Calculated properties

[PBE+D3(BJ)] WMoSSe3 (P3m1), -0.75% biaxial strain in the (0001) plane: hole mass (harmonic mean over directions) = 0.894 m_e, energy relative to the unstrained cell = 1.747 meV/atom, mean in-plane stress, positive in tension = -1.858 GPa
[PET-OMat-S+D3(BJ) (machine-learned potential)] Bi8InLiTe14 (#10), -1.5% uniaxial strain along [010]: volume = 32.1 Å³/atom
[PBE+U] Co9GdIn4 (#140): largest spin moment on one atom = 6.990 μB
[DFT (PBE)] ordered W0.25Mo0.75S2 (#44) (remark: doubtful: it includes the strain energy of another functional's geometry): energy of formation = -0.92 eV/atom
[PET-MAD-S 1.6 (machine-learned potential)] ordered Sc0.5In0.5N (#123), +0.5% uniaxial strain along [110] (remark: without LO-TO splitting): top optical phonon = 521 cm-1
[PBEsol+D3] AlBIn2N4 (#82): hole mass (harmonic mean over directions) = 1.058 m_e
[DFT (PBEsol)] AuH3Sr (#221): theoretical band gap = 0.00 eV
[HSE06@PBE] AlGaInN3 (#8), -2.4% biaxial strain in the (010) plane: theoretical smallest direct gap = 2.571 eV
[r2SCAN meta-GGA] ordered Zr0.5Ti0.5Cl4 (#3), +1% biaxial strain in the (001) plane (remark: doubtful): mean electron mass = 5.68 m_e
[r2SCAN meta-GGA] Ge2Si2Ti3Zr (#6): shortest distance from Zr to its first shell of neighbours = 2.651 Å, longest distance from Zr to its first shell of neighbours = 2.984 Å
[SevenNet-0 (machine-learned potential)] AgNaO (#216): lowest optical phonon at the zone centre (negative if imaginary) = 126.1 cm⁻¹
[PBEsol+D3] ordered Sn0.2Si0.8C (#119), +3.6% shear strain between [100] and [001] (remark: doubtful): hole mass (harmonic mean over directions) = 0.629 m_e
[GW (G0W0 from PBE)] ordered ZnS0.5Te0.5 (#115), -2.25% biaxial strain in the (110) plane: theoretical smallest direct gap = 1.579 eV
[HSE06 hybrid DFT] MoSSe, sheet: theoretical smallest direct gap = 2.237 eV
[DFT (PBEsol)] BaO6Ru2Sr (#225), -1.5% biaxial strain in the (111) plane: density of states within about 0.2 eV of the Fermi level = 0.555 states/eV per atom, spin polarisation near the Fermi level = 6.82 %, largest spin moment on one atom = 0.763 μB, energy relative to the unstrained cell = 5.903 meV/atom, mean in-plane stress, positive in tension = -4.783 GPa
[DFT (PBE)] Ge2SbTa (#160): theoretical band gap = 0.00 eV
[GFN1-xTB (tight binding)] ordered In0.5Ga0.5As (#156): volume = 25.2 Å³/atom
[DFT (PBEsol)] Al2LuO6Y (#123), at 8 GPa: volume = 9.5 Å³/atom
[r2SCAN meta-GGA] AlIn2O6Sc (#187): bulk modulus = 187 GPa
[DFT (PBEsol)] AlGaO3 (#161), -1.5% biaxial strain in the (0001) plane: energy relative to the unstrained cell = 7.126 meV/atom, mean in-plane stress, positive in tension = -8.149 GPa
[PET-OMat-S (machine-learned potential)] Nb3MoCo12 (P4/mmm): volume = 11.9 Å³/atom
[LAK] SnGePCl, sheet, +0.75% biaxial strain in its plane: energy relative to the unstrained cell = 0.459 meV/atom, mean in-plane stress, positive in tension = 0.417 N/m
[DFT (PBEsol)] CdNa2Se4Sn (#12): volume = 23.7 Å³/atom
[DFT (PBEsol)] rutile tin dioxide, +2% biaxial strain in the (001) plane, other dimensions held: mean distance to the nearest neighbour = 2.086 Å, shortest distance from O to its first shell of neighbours = 2.086 Å, longest distance from O to its first shell of neighbours = 2.114 Å
[TPSS] ordered In0.5Al0.5Bi (#216) (remark: doubtful: it includes the strain energy of another functional's geometry): energy of formation = 0.12 eV/atom
[PBE0] AsIn2N (#31), +1.2% biaxial strain in the (001) plane (remark: doubtful: the step to a band edge, which was taken from another method's bands, may not hold here): theoretical band gap = 0.00 eV
[r2SCAN meta-GGA] FePd (iron palladium) (#194): density of states within about 0.2 eV of the Fermi level = 0.866 states/eV per atom, mean Fermi velocity = 3.415 10⁵ m/s, spin polarisation near the Fermi level = -67.91 %, largest spin moment on one atom = 3.160 μB; vs experiment: FePd (CuAuI type, P4/mmm): ordered moment = 2.85 μB (for Fe)
[rigid-ion Morse (force field)] ordered Ge0.25Si0.75O2 (#12), +2% biaxial strain in the (100) plane, other dimensions held: energy relative to the unstrained cell = 15.41 meV/atom, mean in-plane stress, positive in tension = 13.74 GPa
[DFT (PBEsol)] O9Sr3Ti2Zr (#164), -0.75% biaxial strain in the (11-20) plane: strain normal to the (11-20) plane = 0.528 %
[DFT (PBEsol)] Ge2N2O (#9), -0.5% uniaxial strain along [010]: hole mass (harmonic mean over directions) = 1.835 m_e
[MACE-MPA-0 (machine-learned potential)] CdMn2Te4Zn (#6): energy of formation = -0.31 eV/atom
[PET-OMat-S (machine-learned potential)] 2H-CuAlO2 (P63/mmc), -3.6% biaxial strain in the (0001) plane, other dimensions held (remark: without LO-TO splitting): top optical phonon = 861 cm-1; vs experiment: unstrained CuAlO2 (rhombohedral delafossite, R-3m): highest zone-centre phonon = 767.2 cm⁻¹ (Raman spectroscopy)